DFT results

B2 YMg (Pm-3m)
functional: PET-OMAD-S (machine-learned potential)
remark: without LO-TO splitting
highest Γ-point phonon frequency: 224 cm⁻¹

B2 LiMg (Pm-3m)
functional: PBE+D3(BJ)
mean atomic volume: 18.7 Å³/atom

trigonal MgZn3O4 (P3m1), ε_biax = -0.8% in the (0001) plane
functional: HSE06@PBE
calculated E_gap: 2.99 eV
experiment: Mg0.25Zn0.75O (alloy, wurtzite, P63mc): band gap 3.8 eV (film, 300 K, optical absorption)

cubic CaF2 (Fm-3m), sheared by +2.25% between the [001] and [110] axes
functional: HSEsol
calculated E_gap: 9.38 eV
experiment: unstrained CaF2 (Fm-3m): optical gap 11.2 eV (VUV reflectance)

monoclinic Ni3Sn2Sb2 (C2/m), sheared by +0.75% between the [010] and [100] axes
functional: SevenNet-0 (machine-learned potential)
E(ε) − E(0): 0.058 meV atom⁻¹
shear stress: 0.128 GPa

rhombohedral Co2CrFe3O8 (R-3m)
functional: DFT-PBE
net spin moment: 0.64 μB per atom
experiment: CoFe1.5Cr0.5O4 (alloy, Fd-3m): saturation moment per atom 0.416 μB (5 K, SQUID hysteresis loop to 5 T)

rhombohedral Hf5CN4 (R-3m)
functional: DFT-r2SCAN
mean density of states in a window of roughly ±0.2 eV centred on EF: 0.265 states/eV per atom

hexagonal CuGaSe2 (P63/mmc)
functional: DFT-PBEsol
theoretical density: 5.391 g/cm³
mean nearest-neighbor separation: 2.325 angstrom
unit-cell parameter a: 3.787 angstrom
length of lattice vector c: 14.45 angstrom
mean distance d_avg of the 4 nearest atoms from the Se site: 2.496 angstrom
experiment: CuGaSe2 (chalcopyrite, I-42d): density 5.56 g/cm³

monoclinic Cd5ZnSSe5 (Pm), [010] axis strained uniaxially by +2.4%
functional: HSE06@PBE
calculated E_gap: 1.29 eV

rhombohedral GeBiInS4 (R3m)
functional: rev-vdW-DF2
formation energy: -0.47 eV atom⁻¹

tetragonal PbSnBr4 (P4/nmm)
functional: rVV10
electron effective mass: 0.31 m0

Ni6Ge2P (P-62m), at 6 GPa
functional: DFT-PBEsol
mean density of states in a window of roughly ±0.2 eV centred on EF: 0.216 states/eV per atom

tetragonal Ag2Au2PF (P4mm), at 10 gigapascals
functional: optB88-vdW
mean density of states in a window of roughly ±0.2 eV centred on EF: 0.365 states/eV per atom

monoclinic Mg5ZnO6 (P2/m), uniaxial [001] strain of -3.6%, laterally clamped
functional: DFT-PBE
mean nearest-neighbor separation: 2.096 angstrom
distance from magnesium to the closest atom in its first coordination shell: 2.086 angstrom
maximum distance from Mg to its first-shell neighbors: 2.113 angstrom

monoclinic Sb4As3I3 (C2/m), ε_biax = +2% in the (001) plane
functional: DFT (LDA)
mean atomic volume: 29.7 Å³/atom

trigonal Ni3In5Al (P3m1)
functional: PW91
mean density of states in a window of roughly ±0.2 eV centred on EF: 0.427 states/eV per atom